{"formula": "silver(I) cyanide", "sg": "R3m", "case": "ε_biax = +0.5% in the (11-20) plane", "xc": "GW (G0W0 from PBEsol)", "calculated energy band gap [eV]": 5.61}
{"formula": "C5H5FIN", "sg": "P21/m", "case": "at 4.5 GPa", "xc": "rVV10", "calculated minimum direct energy gap [eV]": 1.636}
{"formula": "U2RuC2", "sg": "I4/mmm", "xc": "MACE-MPA-0 (machine-learned potential)", "compression modulus [GPa]": 186}
{"formula": "Mg3CuO4", "sg": "R-3m", "xc": "GGA-PBEsol", "calculated energy band gap [eV]": 0.00}
{"formula": "C14H10N2", "sg": "P21/c", "case": "at 2 GPa", "expt.": "C14H10N2 (P21/c) at ambient pressure: volume 9.51 Å³/atom (296 K, diffraction)", "xc": "r2SCAN+D3(BJ)", "V/N [Å³/atom]": 8.1}
{"formula": "Ga5Ba5Ge", "sg": "P-6m2", "xc": "GGA-PBEsol", "V/N [Å³/atom]": 29.2}
{"formula": "1T-PtS2", "sg": "P-3m1", "case": "+6.75% shear strain between [11-20] and [0001]", "xc": "rVV10", "remark": "doubtful: the gap is so narrow that the bands may be inverted", "directional harmonic mean hole mass ⟨1/m_h*⟩⁻¹ [m_0]": 0.710}
{"formula": "Cd3Mg5S4Se4", "sg": "P3m1", "xc": "r²SCAN", "directional harmonic mean hole mass ⟨1/m_h*⟩⁻¹ [m_0]": 0.497}
{"formula": "CdHgSeTe", "sg": "P3m1", "case": "+1.2% uniaxial strain parallel to [1-100]", "xc": "Stillinger-Weber (force field)", "strain energy per atom [meV atom⁻¹]": 0.753, "tension-positive uniaxial stress [GPa]": 0.659}
{"formula": "ScZn2Ga", "sg": "Cmcm", "case": "on the lattice of YZn2Ga", "xc": "r²SCAN", "average nearest-neighbor distance [Å]": 2.678, "mean bond length between the Sc site and its 17 nearest neighbours [Å]": 3.240}
{"formula": "K4RbCsI6", "sg": "C2/m", "xc": "HSE12", "calculated minimum direct energy gap [eV]": 5.119}
{"formula": "In3PAsSb", "sg": "Pm", "xc": "SCAN", "remark": "doubtful: it includes the strain energy of another functional's geometry", "ΔH_f [eV per atom]": -0.25}
{"formula": "BiSbSe2Te", "sg": "P3m1", "case": "at the lattice parameters of InSbSe2Te", "xc": "rev-vdW-DF2", "elastic stiffness constant C33 [GPa]": 79.41, "elastic stiffness constant C44 [GPa]": 19.58, "Hill-averaged Poisson ratio": 0.328}
{"formula": "Al3CuLiNiY3", "sg": "P-62c", "case": "ε_biax = +0.8% in the (0001) plane", "xc": "r²SCAN", "density of states N(E) averaged over approximately E_F ± 0.4 eV [states/eV per atom]": 0.727, "strain energy per atom [meV atom⁻¹]": 0.845, "average in-plane stress (tensile positive) [GPa]": 0.878}
{"formula": "Cu2BaSe4", "sg": "I41/a", "xc": "r²SCAN", "ΔH_f [eV per atom]": -0.70}
{"formula": "AlIrSrO6", "sg": "P-31c", "xc": "MS2", "remark": "doubtful: it includes the strain energy of another functional's geometry", "ΔH_f [eV per atom]": -1.89}